At the r2SCAN+rVV10 level, BiInTe3 (R-3m) shows a volume per atom of 33.2 Å³ per atom.
According to r2SCAN, Ni2Po2Cl (R-3m) has a volume per atom of 21.9 Å³ per atom.
According to r2SCAN+rVV10, RbZrS2F (P21/m) has a volume per atom of 24.4 Å³ per atom.
At the r2SCAN level, Ni2RuBe2 (I4/mmm) shows a volume per atom of 9.9 Å³ per atom.
At the r2SCAN+rVV10 level, KSn3SbTe5 (R3m) shows a volume per atom of 33.4 Å³ per atom.
At the r2SCAN+rVV10 level, K6NaAuSe3 (P6_3mc) shows a volume per atom of 31.9 Å³ per atom.
According to r2SCAN+rVV10, K5BP2Cl2 (Cmmm) has a volume per atom of 30.5 Å³ per atom.
At the r2SCAN+rVV10 level, antimony oxybromide (P2_1) shows a volume per atom of 21.6 Å³ per atom.
According to r2SCAN, Cs3GaS3 (C2/m) has a volume per atom of 35.5 Å³ per atom.
According to PBEsol, LuGa2 (P6/mmm) has a volume per atom of 18.4 Å³ per atom.
When MnTe (Fm-3m) is measured, the volume is 26.73 Å³/atom (diffraction). At the r2SCAN+rVV10 level, manganese telluride (P6_3/mmc) shows a volume per atom of 24.2 Å³ per atom.
At the r2SCAN level, SrCuGe (P-6m2) shows a volume per atom of 23.3 Å³ per atom.
At the r2SCAN level, ordered Cs1.5Li1.5Sb (R-3m) shows a volume per atom of 40.1 Å³ per atom.
At the r2SCAN level, K2BaMo2O8 (R-3m) shows a volume per atom of 17.1 Å³ per atom.
According to r2SCAN, Y2CuO2 (I4/mmm) has a volume per atom of 17.6 Å³ per atom.
According to r2SCAN+rVV10, K2BaBr4 (I-42d) has a volume per atom of 33.0 Å³ per atom.
At the r2SCAN level, Rb2AgCl (Cmcm) shows a volume per atom of 38.7 Å³ per atom.
According to r2SCAN+rVV10, KCuP3 (Fmmm) has a volume per atom of 25.6 Å³ per atom.
When LiOH (P4/nmm) is measured, the volume is 9.08 Å³/atom (diffraction). At the r2SCAN+rVV10 level, lithium hydroxide (P4/nmm) shows a volume per atom of 8.5 Å³ per atom.
At the r2SCAN level, L10 manganese aluminum shows a volume per atom of 13.9 Å³ per atom.
According to r2SCAN+rVV10, SrSbTe2 (P4/mmm) has a volume per atom of 34.1 Å³ per atom.
At the r2SCAN+rVV10 level, PbMgSi2Se6 (Fdd2) shows a volume per atom of 27.0 Å³ per atom.
At the r2SCAN+rVV10 level, NiBi6Br (C2/m) (spin-restricted) shows a volume per atom of 31.8 Å³ per atom.
At the HSE06+D3 level, GaSeCl (Pca21) shows a volume per atom of 25.1 Å³ per atom.